DFT results

Crystal & Space group & Case & lab value & Theory & Computed VBM–CBM gap [eV] \\
\hline
CaMgHg$_2$Zn$_3$S$_7$ & No. 8 & under an applied pressure of 1 GPa & - & HSE06 & 2.44 \\
Hf$_5$TaVC$_3$ & No. 156 & - & - & PBEsol+DMFT & 0.00 \\
Ge$_3$Si$_2$C & No. 8 & - & - & PBEsol & 0.00 \\
TiNi$_3$Si$_2$ & No. 12 & - & - & r2SCAN & 0.00 \\
hafnium nitride & No. 194 & input structure in space group P63/mmc & HfN (Fm-3m): band gap = 0 eV (a metal, no gap) & GW (G0W0 from PBE) & 0.00 \\
Fe$_3$Sn & No. 194 & +1% (10$\bar{1}$0) biaxial strain, out-of-plane dimension fixed & - & r2SCAN & 0.00 \\
ZrRuCoGe & No. 216 & - & - & HSE06 & 0.00 \\
CsNaCd$_2$Sb$_2$ & No. 164 & uniaxial strain ∥ [1$\bar{1}$00]: -1.5% & - & HSE06 & 0.48 \\
SrCu$_2$GeSe$_4$ & No. 154 & - & - & HSE06 & 1.64 \\
HfPt$_2$Se$_5$Te & No. 156 & under biaxial strain of -0.75% in the (0001) plane & - & HSE06 & 0.00 \\
PbAg2GeO4 & I222 & - & - & TPSS & 0.69 \\
Nb$_3$MoC$_4$ & No. 139 & - & - & r2SCAN & 0.00 \\
InGa$_3$Tl$_4$Se$_8$ & No. 156 & under biaxial strain of -0.5% in the (0001) plane & - & LDA & 0.00 \\
Ti$_4$S$_2$Se$_5$Te & No. 156 & - & - & optPBE-vdW & 0.00 \\
Ba$_4$AsS$_3$ & No. 221 & under biaxial strain of +1.2% in the (111) plane & - & r2SCAN & 0.00 \\
Ta$_3$TiC$_2$Pb$_2$ & No. 156 & cell parameters taken from Ta$_3$TiC$_2$Ge$_2$ & - & optB86b-vdW & 0.00 \\